Compound, Space group, System, measured, Functional, Remark, Result
sylvanite (AgAuTe4), -, -, volume 27.81 Å³/atom (diffraction), MACE-MPA-0 (machine-learned potential), -, mean atomic volume 29.6 Å³/atom
ordered Hf0.75Zr0.25O2, Cmmm, -, -, LDA (VWN), -, theoretical electronic band gap 3.30 eV
Mo2Ta, I4/mmm, -, -, PET-OMAD-S (machine-learned potential), -, mean atomic volume 16.0 Å³/atom
SnGeSi, P3m1, -, -, PBE+D3(BJ), -, theoretical electronic band gap 0.00 eV
SiO2, I4_1/amd, 8 GPa, -, rigid-ion Morse (force field), doubtful: it includes the strain energy of another functional's geometry, ΔH relative to Ibam -549.4 meV atom⁻¹
ordered GaP0.5As0.25Sb0.25, Cm, -, -, PBE, without LO-TO splitting, highest-frequency Γ mode without LO–TO splitting 348 cm^-1
GaScO3, P6_3cm, -, -, r2SCAN, -, heat of formation -2.98 eV atom⁻¹
1T-SnSe2, P-3m1, +1% biaxial strain in the (0001) plane, -, MACE-MPA-0+D3(BJ) (machine-learned potential), without LO-TO splitting, highest-frequency Γ mode without LO–TO splitting 208 cm^-1
w-BN, P6_3mc, ε_biax = +1% in the (10-10) plane, "unstrained BN (hexagonal, P63/mmc): highest zone-centre phonon 1370 cm⁻¹ (Lorentz oscillator parameters from literature infrared data)", PET-OMat-S (machine-learned potential), without LO-TO splitting, highest-frequency Γ mode without LO–TO splitting 1097 cm^-1
Cu2YLaSb4, P4mm, ε_biax = -2.4% in the (110) plane, -, PBEsol, -, theoretical electronic band gap 0.00 eV
CoFe3Sb8O16, C222, -, -, r2SCAN, -, magnetic moment per atom 0.04 μ_B/atom
AlGa2Bi2N5, I-4m2, -, -, PBEsol, -, heat of formation 0.00 eV atom⁻¹
RbB3C5, Amm2, -, -, LDA, -, "near-Fermi-level density of states (DOS, window half-width ≈ 0.2 eV) 0.185 states/eV per atom"
B2NAs, P3m1, -, -, GFN1-xTB (tight binding), -, "near-Fermi-level density of states (DOS, window half-width ≈ 0.2 eV) 0.015 states/eV per atom"
PbTiBa2O6, P4/mmm, -, -, r2SCAN, -, heat of formation -2.68 eV atom⁻¹
MoMgPb2O6, I4/m, ε_biax = -3% in the (001) plane, -, PBE, -, a 5.477 Å; length of lattice vector c 8.398 Å; mass density 8.315 g/cm³; mean nearest-neighbor separation 2.078 Å; minimum first-shell distance around Mo 1.911 Å; maximum first-shell Mo–neighbour separation r_max 1.980 Å
K2SeBr3I3, R3m, -, -, PBEsol, -, "theoretical direct gap Eg,dir 1.161 eV"
Bi2O2Se, I4/mmm, -, -, PET-MAD-S 1.6 (machine-learned potential), -, elastic stiffness constant C44 12.63 GPa
CoNiCu2, Imm2, -, -, SevenNet-0 (machine-learned potential), -, mean atomic volume 11.3 Å³/atom
BiLi3, P6_3/mmc, -, -, PBE, -, mean atomic volume 20.1 Å³/atom
Nb5N6, P63/mcm, -2% biaxial strain in the (11-20) plane, -, r2SCAN, -, lattice strain Δd/d0 of the (11-20) planes 1.386 %
TiSn3O8, Immm, -, -, PBE, -, static dielectric constant ε0 23.5
SnO2, P3221, at 4 GPa, SnO2 (P42/mnm) at ambient pressure: volume 11.92 Å³/atom (diffraction), PBE, -, mean atomic volume 15.0 Å³/atom
KLaHf2O6, P4/mmm, -, -, PBE, doubtful, CBM effective mass 1.16 m0
AlCuO2, R3m, -, -, SevenNet-0 (machine-learned potential), -, heat of formation -1.68 eV atom⁻¹
Fe2PtNi, P2/m, -1.5% uniaxial strain along [010], -, PBEsol, -, magnetic moment per atom 1.59 μ_B/atom
Ti6HfN7, C2/m, uniaxially strained by -1.6% along [001], -, r2SCAN, -, maximum first-shell N–neighbour separation r_max 2.199 Å; mean transverse normal strain 0.416 %
MnBi2Te4, -, sheet, -, PBEsol, -, ionisation energy 4.66 eV
PtSnS4, P-3m1, -, -, LDA, -, CBM effective mass 0.39 m0
Ga3Sc4N7, Cm, -, -, PET-OMat-S (machine-learned potential), -, lowest optical-branch frequency at the BZ center (negative for an imaginary mode) -64.84 cm^-1
Li2ZrF6, P-31m, -0.5% biaxial strain in the (0001) plane, "unstrained Li2ZrF6 (P-31m): a = 4.98, c = 4.66 Å", PBEsol, -, a 4.948 Å; length of lattice vector c 4.655 Å; mass density 3.686 g/cm³; mean nearest-neighbor separation 2.012 Å; minimum first-shell distance around F 2.011 Å; maximum first-shell F–neighbour separation r_max 2.018 Å
Al2Mo3Nb3, Pmm2, uniaxially strained by +0.8% along [100], -, r2SCAN, -, mean atomic volume 16.3 Å³/atom